| Compound | Space group | Case | Theory | Volume [Å³/atom] | measured |
|---|---|---|---|---|---|
| NiCu7 | Fm-3m | +1% biaxial strain in the (001) plane | EAM (force field) | 12 | - |
| hexagonal Mn2IrCoGe2 | P-6m2, No. 187 | - | PBEsol | 13 | - |
| MoSeTe | P3m1 | - | PET-OMat-S+D3(BJ) (machine-learned potential) | 22 | - |
| monoclinic ordered Ba0.5Sr0.5Cd2Si2 | Cm, No. 8 | +2% biaxial strain in the (001) plane | PET-OMat-S (machine-learned potential) | 25 | - |
| cubic CuMg | Pm-3m, No. 221 | - | optB88-vdW | 15 | - |
| tetragonal Pb2HfSnO6 | P4mm, No. 99 | -1% biaxial strain in the (001) plane | PBEsol | 14 | - |
| cubic CoPd3Ni2 | Fd-3m, No. 227 | - | PBE | 13 | - |
| rhombohedral YAuOSe | R3m, No. 160 | - | PBEsol | 18 | - |
| 4H-silicon carbide | P63mc, No. 186 | at 4 GPa | PET-MAD-S 1.6 (machine-learned potential) | 10 | SiC (24-layer polytype, R3m) at ambient pressure: volume = 10.37 Å³/atom (diffraction) |
| monoclinic VCrB7C | Pm, No. 6 | - | AM05 | 7 | - |
| cubic Ca3BaS | Pm-3m, No. 221 | - | AM05 | 36 | - |
| BaSrTi2O6 | P4/mmm | +0.75% uniaxial strain along [001] | rigid-ion Morse (force field) | 12 | - |
| Ni | Fm-3m | - | PBEsol | 10 | volume = 10.94 Å³/atom (293 K, diffraction) |
| orthorhombic ScNbSn4 | F222, No. 22 | +2% biaxial strain in the (010) plane | PBEsol | 22 | - |
| hexagonal Nb3Te4 | P63/m, No. 176 | +0.5% biaxial strain in the (0001) plane | SevenNet-l3i5 (machine-learned potential) | 27 | unstrained Nb3Te4 (P63/m): volume = 25.69 Å³/atom (diffraction) |
| tetragonal ordered ZrGe0.5Si0.5O4 | I-4, No. 82 | - | rigid-ion Morse (force field) | 10 | - |